Calculated properties

Formula & Symmetry & Case & measured & Method & Remark & Result \\
\hline
ordered Hg0.5Cd0.5Se & Cm & 4 GPa & - & DFT-r2SCAN & - & V/N 27.3 Å³ per atom \\
Bi2InTe2Se2Cl & Cm & - & - & MS-PBEl & - & hole effective mass m_h* harmonically averaged over directions 0.320 m₀ \\
Sr2AuBi & Fm-3m & - & - & DFT-PBEsol & - & E_form -0.84 eV/atom \\
B2 PdAl & Pm-3m & - & - & r²SCAN+rVV10 & - & V/N 14.1 Å³ per atom \\
zinc-blende CdSe & - & +3% [110] uniaxial strain & unstrained CdSe (P63mc): volume 28.05 Å³/atom (diffraction) & DFT-HSE06 & - & V/N 29.2 Å³ per atom \\
Hf2ZrCrN2 & Amm2 & - & - & DFT (LDA) & - & density of states N(E) averaged over approximately E_F ± 0.4 eV 0.674 states/eV per atom; spin polarisation near the Fermi level 4.82 %; maximum local spin moment 0.901 μB \\
La5YAu4Zn2 & I4mm & - & - & DFT-r2SCAN & - & V/N 26.1 Å³ per atom \\
Sn2O3 & P21/c & - & - & DFT-PBEsol & - & largest normal-mode wavenumber at the simulation cell's Brillouin-zone center 627.6 cm-1 \\
Rh3Ru & Pm-3m & lattice parameters set to Rh3Co values & - & DFT-PBEsol & - & density of states N(E) averaged over approximately E_F ± 0.2 eV 1.095 states/eV per atom; avg. Fermi velocity v_F 5.563 10⁵ m/s \\
ordered Mg0.5Hg0.5O & R-3m & uniaxial strain ∥ [1-100]: +2%, transverse dimensions constant & - & DFT-HSE06 & - & mean nearest-neighbour (NN) spacing 2.021 Å; shortest Mg–neighbor distance in the first coordination shell 2.130 Å; distance from Mg to its farthest first-shell neighbor 2.156 Å \\
La2BiSb2 & Immm & - & - & DFT-r2SCAN & - & E_form -1.09 eV/atom \\
Cu2GaBS4 & I-4 & - & - & DFT-PBEsol & - & Θ_D (elastic) 442.1 K \\
CdZn3Se3Te & P3m1 & - & - & B1WC & - & computed smallest direct gap 0.671 eV \\
Ba2Ag3In & Cm & - & - & DFT-HSE06 & - & computed bandgap 0.00 eV \\
TiAgAl & P63/mmc & - & - & DFT-r2SCAN & - & V/N 16.5 Å³ per atom \\
ordered Ga0.25Al0.75N & P3m1 & - & - & DFT-r2SCAN & - & V/N 10.7 Å³ per atom \\
Mg4Pd6SbAs & C2/m & - & - & DFT-r2SCAN & - & density of states N(E) averaged over approximately E_F ± 0.4 eV 0.330 states/eV per atom; largest normal-mode wavenumber at the simulation cell's Brillouin-zone center 284.4 cm-1; ΔE_mix vs. P-3m1 Mg2Pd3Sb and P-3m1 Mg2Pd3As 0.814 meV/atom \\
Sc2PdZn & P4/mmm & - & - & vdW-DF-cx & - & density of states N(E) averaged over approximately E_F ± 0.4 eV 0.734 states/eV per atom \\
CaPdF6 & Fm-3m & - & CaPdF6 (R-3): volume 14.18 Å³/atom (diffraction) & DFT-PBEsol & - & V/N 17.6 Å³ per atom \\
Ta2RuCu & Cmmm & - & - & DFT-r2SCAN & - & computed bandgap 0.00 eV \\
Cd6Zn2Se5Te3 & P3m1 & - & - & DFT-PBEsol & without LO-TO splitting & highest-frequency Γ mode without LO–TO splitting 221 cm-1 \\
Zr6CdAg & Pm-3 & - & - & MACE-MPA-0 (machine-learned potential) & - & V/N 21.3 Å³ per atom \\
CsK3Pb4O6 & R3 & - & - & DFT (LDA) & - & E_form -1.49 eV/atom \\
Sc3Ir2Ni & Cmmm & - & - & DFT-PBEsol & - & bulk elastic modulus 159 GPa \\